Computed values

W2NbTaO8 (#6), +3% uniaxial strain parallel to [001]
functional: revPBE
average DOS within approximately ±0.4 eV of the Fermi level: 0.386 states/eV per atom

half-Heusler PtTiGe (#216)
functional: rSCAN
cell volume per atom: 17.5 Å^3/atom

Sn2Ni3Sb2 (#8)
functional: DFT (PBEsol)
E_form: -0.24 eV atom⁻¹

PbAu2P2 (#63)
functional: DFT (PBE)
remark: without LO-TO splitting
highest Γ-point phonon frequency: 497 cm⁻¹

sulvanite-type Cu3TaS4 (P-43m), on the lattice of Cu3TaSe4
functional: r2SCAN+rVV10
Poisson's ratio (Voigt–Reuss–Hill average): 0.187
longitudinal wave velocity of the polycrystalline aggregate: 3.606 km s⁻¹
transverse sound velocity vt of the polycrystalline aggregate: 2.238 km s⁻¹
elastic Debye temperature θD: 261.7 K

B2 RbBr, +1.5% uniaxial strain parallel to [110]
functional: DFT (PBEsol)
volumetric mass density: 4.039 g/cm³
mean nearest-neighbor separation: 3.509 angstrom
minimum first-shell distance around Rb: 3.509 angstrom
distance from Rb to its farthest first-shell neighbor: 3.561 angstrom
average Poisson strain: -0.404 %
measured: unstrained RbBr (phase not stated): density = 3.404 g/cm³ (single crystal, 140 K)

Zn2STe (R3m), +0.8% biaxial strain in the (0001) plane
functional: Stillinger-Weber (force field)
remark: without LO-TO splitting
highest Γ-point phonon frequency: 413 cm⁻¹

ZnSn2CdO4 (#44)
functional: rev-vdW-DF2
cell volume per atom: 17.1 Å^3/atom

VMoS4 (#187), biaxially strained by +2% in the (0001) plane
functional: rev-vdW-DF2
out-of-plane strain normal to (0001): -0.762 %

TiSb (#194), initial structure: wurtzite
functional: DFT (PBEsol)
E_form: -0.09 eV atom⁻¹
measured: formation enthalpy = -140.6 kJ/mol (combustion calorimetry)

SnTiSr2O6 (#225), -2.4% uniaxial strain parallel to [110]
functional: rigid-ion Morse (force field)
strain energy: 5.800 meV per atom
applied uniaxial stress (σ > 0 for tension): -6.154 GPa

AlFeLa2O6 (#123)
functional: r2SCAN meta-GGA
remark: doubtful
cell volume per atom: 11.4 Å^3/atom

BiSbSe3, sheet, +2.4% biaxial strain in its plane
functional: DFT (PBE)
conduction-band effective mass: 0.11 m₀

vacancy-ordered double perovskite HfCs2Cl6
functional: DFT (PBE)
G_VRH: 4.39 GPa
Hill-averaged Young's modulus: 11.27 GPa
elastic stiffness constant C11: 13.54 GPa
elastic stiffness constant C12: 6.18 GPa
elastic stiffness constant C44: 4.94 GPa

InSc4N5 (#87)
functional: DFT (PBEsol)
cell volume per atom: 11.4 Å^3/atom

SnSe2, two-dimensional crystal
functional: GLLB-SC
computed smallest direct gap: 1.852 eV

TaTiHf2Si4 (#47), at 12 gigapascals
functional: PET-MAD-S 1.6 (machine-learned potential)
cell volume per atom: 14.9 Å^3/atom

ZnMgO2 (#8)
functional: DFT (PBE)
computed band gap: 1.72 eV
measured: ZnMgO2 (alloy, P63mc): band gap = 4.5 eV (film)

AgCl (#186)
functional: HSE06@PBE
computed band gap: 2.62 eV
measured: AgCl (phase not stated): band gap = 3.2 eV (50 K)

ScIn4GaN6 (P3m1), +1% biaxial strain in the (0001) plane
functional: DFT-LDA
cell volume per atom: 14.4 Å^3/atom

SnRh (#194)
functional: AM05
cell volume per atom: 18.6 Å^3/atom
measured: SnRh (P213): volume = 16.92 Å³/atom (diffraction)

MnB4 (#58), non-spin-polarized
functional: revPBE
average DOS within approximately ±0.4 eV of the Fermi level: 0.340 states/eV per atom

GeSi5C5Sn (#8)
functional: r2SCAN meta-GGA
remark: doubtful: it includes the strain energy of another functional's geometry
E_form: 0.18 eV atom⁻¹

TaZrMoSe6, two-dimensional crystal
functional: DFT (PBE)
work function φ: 4.99 eV

Cd3SnS4 (Pm-3m)
functional: PET-OMAD-S (machine-learned potential)
remark: without LO-TO splitting
highest Γ-point phonon frequency: 235 cm⁻¹

SrPd2P2 (I4/mmm)
functional: PET-OMAD-S (machine-learned potential)
cell volume per atom: 17.2 Å^3/atom
measured: volume = 17.48 Å³/atom (diffraction)

SiGe (#8)
functional: WC
remark: doubtful: it includes the strain energy of another functional's geometry
E_form: 0.02 eV atom⁻¹

InBTeF4 (F-43m)
functional: DFT (PBEsol)
G_VRH: 2.74 GPa
Hill-averaged Young's modulus: 8.02 GPa
elastic stiffness constant C11: 39.04 GPa
elastic stiffness constant C12: 32.99 GPa
elastic stiffness constant C44: 2.57 GPa

ZnPbSSe (#156)
functional: DFT (PBE)
directionally averaged hole effective mass (harmonic mean): 0.617 m₀

InSe, two-dimensional crystal, biaxially strained in plane by -0.75%
functional: PBE+D3(BJ)+SOC
conduction-band effective mass: 0.18 m₀

AlGaPSb (#156)
functional: DFT (PBEsol)
unit-cell parameter a: 4.082 angstrom
unit cell dimension c: 6.766 angstrom
volumetric mass density: 4.242 g/cm³
mean nearest-neighbor separation: 2.447 angstrom

Ru2GdGe2 (#139), biaxially strained by +0.5% in the (001) plane
functional: DFT (PBEsol)
cell volume per atom: 17.6 Å^3/atom